Simulation summary

When DySI [P21/c] is calculated with r2SCAN meta-GGA, the density is 6.27 g cm⁻³ and the energy relative to the most stable decomposition products is 77 meV/atom. Experiment gives DySI (hexagonal) a density of 5.23 g/cm³ (X-ray density).
When Ba4CrOsTc2O12 [P4/mmm] is calculated with r2SCAN+U, the density is 7.58 g cm⁻³.
When RaFeO3 [C2/c] is calculated with r2SCAN+U, the calculated bandgap is 1.17 eV.
We ran PBE0 on lithium peroxide [P-6m2] and found that its net magnetic moment μ is 0.00 Bohr magnetons per atom.
We ran r2SCAN meta-GGA on MoFeAl4 [F222] and found that its FM stabilisation energy with both spin configurations on a common structure is 124.6 meV per magnetic atom, its change in E_AFM − EFM per 1% volume expansion is -2.83 meV per magnetic atom, its volume expansion with ferromagnetically aligned spins relative to antiferromagnetically aligned spins is -0.39 % and its ratio of local moment magnitudes in the ferromagnetic state to those in the antiferromagnetic state is 1.06.
When KNaTiO3 [C2/c] is calculated with HSE06 hybrid DFT, the calculated bandgap is 5.49 eV.
We ran DFT (PBE) on Lu2AlSi2 [Immm] and found that its shear modulus of elasticity is 59.8 GPa and its E is 148 GPa.
We ran DFT (PBE) on PrPt2 [Fd-3m] and found that its volume per atom is 20.1 Å³/atom. When it is measured, the volume is 19.09 Å³/atom (diffraction).
We ran r2SCAN meta-GGA on SrTiF5 [P21/c] (remark: the magnetic order is undecided) and found that its max. atomic moment is 0.69 μB and its net magnetization is 0.10 T.
We ran r2SCAN+rVV10 on CuGaBr4 [P-42c] and found that its density is 4.49 g cm⁻³, its energy relative to the most stable decomposition products is -27 meV/atom and its cohesive energy per atom is 2.94 eV/atom.
When ZrNbRu2As2 [P-4m2] is calculated with DFT (PBEsol), the density is 8.36 g cm⁻³ and the total density of states (TDOS) at EF is 0.85 per eV per atom.
We ran r2SCANh on NaMg2NSe [P4/mmm] and found that its calculated bandgap is 1.21 eV.